Computed values

ordered Ge₀.₁₂₅Si₀.₈₇₅ [No. 51], Ga_Si (site 4 of 5), 1 in 28
functional: HSE06
theoretical widest gap near the Fermi level: 0.763 eV
theoretical gap between filled and empty levels: 0.000 eV

pyrite-type SiN₂
functional: LDA
theoretical widest gap near the Fermi level: 5.308 eV
theoretical gap between filled and empty levels: 5.308 eV

Sn₂O₃, 2D slab
functional: r²SCAN+D3(BJ)-ATM
theoretical widest gap near the Fermi level: 2.413 eV
theoretical gap between filled and empty levels: 2.413 eV

Ga₂AlAsSb₂ [No. 3]
functional: DD-RSH-CAM
theoretical widest gap near the Fermi level: 0.944 eV
theoretical gap between filled and empty levels: 0.944 eV

Ca₂Ta₂O₇ [No. 12], Nb_Ta, 1 in 6
functional: LDA
theoretical widest gap near the Fermi level: 4.283 eV
theoretical gap between filled and empty levels: 4.283 eV

Sn6SiO8 [F-43m], Bi substituting for Si, 1 in 4
functional: r²SCAN
remark: doubtful: the cell's symmetry or starting geometry may have kept it from a lower structure
theoretical widest gap near the Fermi level: 1.885 eV

CoCl₃, neutral Vac_Co in a sheet, 32-atom cell
functional: HSE06
remark: doubtful: the cell isn't fully relaxed
theoretical widest gap near the Fermi level: 1.222 eV
theoretical gap between filled and empty levels: 0.410 eV
net spin moment of the cell: 7 μB
largest spin moment on one atom: 3.048 μB

Pb₇S₃SeTe₃ [No. 8], neutral Vac_Te (site 1 of 3), 42-atom cell
functional: DD-RSH-CAM
theoretical widest gap near the Fermi level: 0.344 eV
theoretical gap between filled and empty levels: 0.295 eV

Mg₂WO₅ [No. 63], N_O (3-fold site), 1 in 30
functional: HSE06
theoretical widest gap near the Fermi level: 3.050 eV
theoretical gap between filled and empty levels: 3.050 eV
net spin moment of the cell: 1 μB
largest spin moment on one atom: 0.652 μB

MgCd2Te3 [Cc], Ag substituting for Cd (site 2 of 2), 1 in 12
functional: HSE06
theoretical widest gap near the Fermi level: 1.960 eV
theoretical gap between filled and empty levels: 0.000 eV

Ca₂Ga₂O₅ [No. 46]
functional: vdW-DF2
theoretical widest gap near the Fermi level: 2.380 eV
theoretical gap between filled and empty levels: 2.380 eV

stibnite Sb₂S₃ [No. 62], Mn_Sb (5-fold site), 1 in 16
functional: r²SCAN+rVV10
theoretical widest gap near the Fermi level: 0.662 eV
theoretical gap between filled and empty levels: 0.478 eV
measured: undoped Sb2S3 (orthorhombic, Pnma): band gap = 1.7 eV (300 K)

As₂Se₃ [No. 12], Nb_As (3-fold site), 1 in 12
functional: GGA-PBEsol
theoretical widest gap near the Fermi level: 0.495 eV
theoretical gap between filled and empty levels: 0.000 eV
measured: undoped As2Se3 (phase not stated): optical gap = 1.78 eV (single crystal, 298 K, photon energy where absorption coefficient is 100 cm-1)

ordered In₀.₈Al₀.₂N [No. 8], neutral Vac_N (site 1 of 5), 30-atom cell
functional: r²SCAN+D3(BJ)-ATM
theoretical widest gap near the Fermi level: 1.599 eV
theoretical gap between filled and empty levels: 0.000 eV

MgZnO2 [Cmmm], neutral Zn-on-Mg antisite (site 2 of 2), 24-atom cell
functional: PBEsol+D3(BJ)
theoretical widest gap near the Fermi level: 1.842 eV
theoretical gap between filled and empty levels: 1.842 eV
measured: MgZnO2 (alloy, P63mc): band gap = 4.5 eV (film)

GeSb₂Te₄ [No. 160]
functional: HSE06
theoretical widest gap near the Fermi level: 0.424 eV
theoretical gap between filled and empty levels: 0.424 eV

ordered Hf₀.₈Zr₀.₂S₂ [No. 164], Ta_Hf (site 2 of 2), 1 in 12
functional: DD-r²SCANH
theoretical widest gap near the Fermi level: 1.057 eV
theoretical gap between filled and empty levels: 0.000 eV

GaSe [P-6m2]
functional: MS1
theoretical widest gap near the Fermi level: 1.374 eV
theoretical gap between filled and empty levels: 1.374 eV
measured: band gap = 2.1 eV (layered bulk, photoluminescence)

In4Ga3BP8 [P2], Pb substituting for Ga (site 2 of 3), 1 in 6
functional: r²SCAN+SOC
theoretical widest gap near the Fermi level: 0.674 eV
theoretical gap between filled and empty levels: 0.000 eV

Y₃ScO₆ [No. 148], Zn_Sc (site 1 of 2), 1 in 4
functional: HSE06
theoretical widest gap near the Fermi level: 5.109 eV
theoretical gap between filled and empty levels: 0.526 eV
net spin moment of the cell: 1 μB
largest spin moment on one atom: 0.120 μB

Cd₃ZnSe₂Te₂ [No. 6], neutral Vac_Te (next to 2 Cd and 2 Zn), 32-atom cell
functional: SOGGA
theoretical widest gap near the Fermi level: 1.050 eV
theoretical gap between filled and empty levels: 1.050 eV

ordered Hg₀.₅Zn₀.₅Te [No. 122], Sb_Te, 1 in 16
functional: HSE06
theoretical widest gap near the Fermi level: 0.794 eV
theoretical gap between filled and empty levels: 0.000 eV

SbTeCl [No. 156], neutral Teᵢ, 27-atom cell
functional: HSE06+D3(BJ)
theoretical widest gap near the Fermi level: 0.635 eV
theoretical gap between filled and empty levels: 0.635 eV

cubic CaSiO₃ perovskite [No. 221], Re_Si, 1 in 8
functional: GGA-PBEsol
remark: doubtful
theoretical widest gap near the Fermi level: 1.688 eV